First-principles data

PBE+D3(BJ) gives TiMoS4 (P2/m, monoclinic) a lattice parameter a of 5.603 angstrom, a unit-cell parameter b of 3.241 angstrom, a lattice parameter c of 6.177 angstrom, a crystal density of 4.230 g/cc, a mean nearest-neighbor separation of 2.404 angstrom and a β (conventional cell) of 107.8 °. AM05 predicts that V6OsGe (Pm-3, cubic) has a ΔH_f of -0.36 eV atom⁻¹. GGA-PBEsol gives Ru9Pt (P-6m2, hexagonal) (remark: without LO-TO splitting) a maximum zone-center phonon frequency (no LO-TO splitting) of 274 cm⁻¹. SevenNet-0 (machine-learned potential) predicts that La2WO6 (P2_12_12_1, orthorhombic) (uniaxially strained by -1% along [010]) has a volume per atom of 15.3 A^3/atom. In experiments on unstrained La2WO6 (Pmn21), the volume is 15.04 Å³/atom (298 K, diffraction).